formula, space group, system, functional, remark, result, measured
Ti5SnN6, C2/m, -, DFT (PBE), without LO-TO splitting, highest optical phonon frequency at Γ 571 cm^-1, -
cubic SZO, -, -, MACE-MPA-0+D3(BJ) (machine-learned potential), -, cell volume per atom 14.5 A^3/atom, SrZrO3 (Pnma): volume 13.79 Å³/atom (diffraction)
ScGeSe₂I, I4̄m2, -, DFT (LDA), -, ΔE_f -0.90 eV per atom, -
GaBP₂, R3m, -4.5% biaxial strain in the (0001) plane, DFT (r2SCAN), -, lowest q = 0 optical phonon frequency ν_opt (minus sign if imaginary) 136.3 cm^-1, -
Zr2NiZnAl2, C2/m, -3% biaxial strain in the (001) plane, DFT (PBEsol), -, calculated electronic band gap 0.00 eV, -
HfZrSe4, -, "sheet, +2% biaxial strain in its plane", DFT (PBEsol), -, average distance from each atom to its closest neighbor 2.672 Å; separation of the outermost nuclei along the surface normal 3.086 Å; d_min(Se–first shell) 2.666 Å; distance from selenium to the furthest atom in its first coordination sphere 2.693 Å, -
Li₂AgHF₂, P3̄m1, -, DFT (PBE), -, calculated electronic band gap 0.00 eV, -
BaCaVO₄, I4mm, -, r2SCAN+rVV10, -, D(E) averaged from about 0.2 eV below to about 0.2 eV above E_F 0.331 states/eV per atom; spin polarisation in the vicinity of the Fermi level 91.74 %; largest single-site spin moment (m_max) 0.956 μ_B, -
ScAu2FeO4, C2/m, +1% biaxial strain in the (001) plane, PBE0, -, largest single-site spin moment (m_max) 4.207 μ_B, -
CdZnO2, Pmc21, P1 order with 67% unlike pairs, DFT (PBEsol), -, energy relative to the Cm ordering with 58% unlike pairs -16.78 meV atom⁻¹, -
NaMgLaMoO₆, F4̄3m, -, DFT (PBE), -, cell volume per atom 12.2 A^3/atom, -
Pb₂TiSnO₆, P4mm, +1.2% biaxial strain in the (110) plane, DFT (PBE), doubtful, average electron effective mass 0.72 m₀, -